At the r2SCAN, harmonic level, Mg3V2B2O4 in R-3m shows a min ω_opt(Γ) (r2SCAN, < 0 if imaginary) of 100 cm^-1, a highest q = 0 phonon frequency from the analytic part of the r2SCAN dynamical matrix of 961 cm^-1, an ω_min at cell-doubling q-points (r2SCAN, negative if imaginary) of 57 cm^-1, a r²SCAN minimum phonon frequency (negative if imaginary, otherwise set to 0) of 0 cm^-1, a maximum phonon wavenumber at the r2SCAN level of 1001 cm^-1 and an average phonon frequency ⟨ω⟩ calculated with r2SCAN of 429 cm^-1.
At the r2SCAN, harmonic level, LuNiSi3 in Cmmm (element: Ni) shows a min ω_opt(Γ) (r2SCAN, < 0 if imaginary) of 81 cm^-1, a highest q = 0 phonon frequency from the analytic part of the r2SCAN dynamical matrix of 483 cm^-1, an ω_min at cell-doubling q-points (r2SCAN, negative if imaginary) of 53 cm^-1, a r²SCAN minimum phonon frequency (negative if imaginary, otherwise set to 0) of 0 cm^-1, a maximum phonon wavenumber at the r2SCAN level of 484 cm^-1 and an average phonon frequency ⟨ω⟩ calculated with r2SCAN of 249 cm^-1.
At the r2SCAN, harmonic level, AgScS2 in R-3m shows a min ω_opt(Γ) (r2SCAN, < 0 if imaginary) of 41 cm^-1, a highest q = 0 phonon frequency from the analytic part of the r2SCAN dynamical matrix of 304 cm^-1, an ω_min at cell-doubling q-points (r2SCAN, negative if imaginary) of 9 cm^-1, a r²SCAN minimum phonon frequency (negative if imaginary, otherwise set to 0) of 0 cm^-1, a maximum phonon wavenumber at the r2SCAN level of 361 cm^-1 and an average phonon frequency ⟨ω⟩ calculated with r2SCAN of 168 cm^-1.
According to r2SCAN, harmonic, LiSi8 in P-6m2 has a min ω_opt(Γ) (r2SCAN, < 0 if imaginary) of 100 cm^-1, a highest q = 0 phonon frequency from the analytic part of the r2SCAN dynamical matrix of 491 cm^-1, an ω_min at cell-doubling q-points (r2SCAN, negative if imaginary) of 30 cm^-1, a r²SCAN minimum phonon frequency (negative if imaginary, otherwise set to 0) of 0 cm^-1, a maximum phonon wavenumber at the r2SCAN level of 491 cm^-1 and an average phonon frequency ⟨ω⟩ calculated with r2SCAN of 305 cm^-1.
According to r2SCAN, harmonic, cubic CaZrF6 has a min ω_opt(Γ) (r2SCAN, < 0 if imaginary) of 18 cm^-1, a highest q = 0 phonon frequency from the analytic part of the r2SCAN dynamical matrix of 629 cm^-1, an ω_min at cell-doubling q-points (r2SCAN, negative if imaginary) of 19 cm^-1, a r²SCAN minimum phonon frequency (negative if imaginary, otherwise set to 0) of 0 cm^-1, a maximum phonon wavenumber at the r2SCAN level of 629 cm^-1 and an average phonon frequency ⟨ω⟩ calculated with r2SCAN of 251 cm^-1. In the lab, CaZrF6 (Fm-3m) shows a highest zone-centre phonon of 637 cm⁻¹ (powder, 295 K, micro-Raman).
According to r2SCAN, harmonic, LuCdIn2 in P4/mmm (element: Cd) has a min ω_opt(Γ) (r2SCAN, < 0 if imaginary) of 84 cm^-1, a highest q = 0 phonon frequency from the analytic part of the r2SCAN dynamical matrix of 145 cm^-1, an ω_min at cell-doubling q-points (r2SCAN, negative if imaginary) of 43 cm^-1, a r²SCAN minimum phonon frequency (negative if imaginary, otherwise set to 0) of 0 cm^-1, a maximum phonon wavenumber at the r2SCAN level of 157 cm^-1 and an average phonon frequency ⟨ω⟩ calculated with r2SCAN of 96 cm^-1.
At the r2SCAN, harmonic level, NbO in Pm-3m shows a min ω_opt(Γ) (r2SCAN, < 0 if imaginary) of 133 cm^-1, a highest q = 0 phonon frequency from the analytic part of the r2SCAN dynamical matrix of 495 cm^-1, an ω_min at cell-doubling q-points (r2SCAN, negative if imaginary) of 112 cm^-1, a r²SCAN minimum phonon frequency (negative if imaginary, otherwise set to 0) of 0 cm^-1, a maximum phonon wavenumber at the r2SCAN level of 624 cm^-1 and an average phonon frequency ⟨ω⟩ calculated with r2SCAN of 323 cm^-1.
At the r2SCAN, harmonic level, Hf2TcIr in Fm-3m shows a min ω_opt(Γ) (r2SCAN, < 0 if imaginary) of 151 cm^-1, a highest q = 0 phonon frequency from the analytic part of the r2SCAN dynamical matrix of 206 cm^-1, an ω_min at cell-doubling q-points (r2SCAN, negative if imaginary) of 98 cm^-1, a r²SCAN minimum phonon frequency (negative if imaginary, otherwise set to 0) of 0 cm^-1, a maximum phonon wavenumber at the r2SCAN level of 227 cm^-1 and an average phonon frequency ⟨ω⟩ calculated with r2SCAN of 152 cm^-1.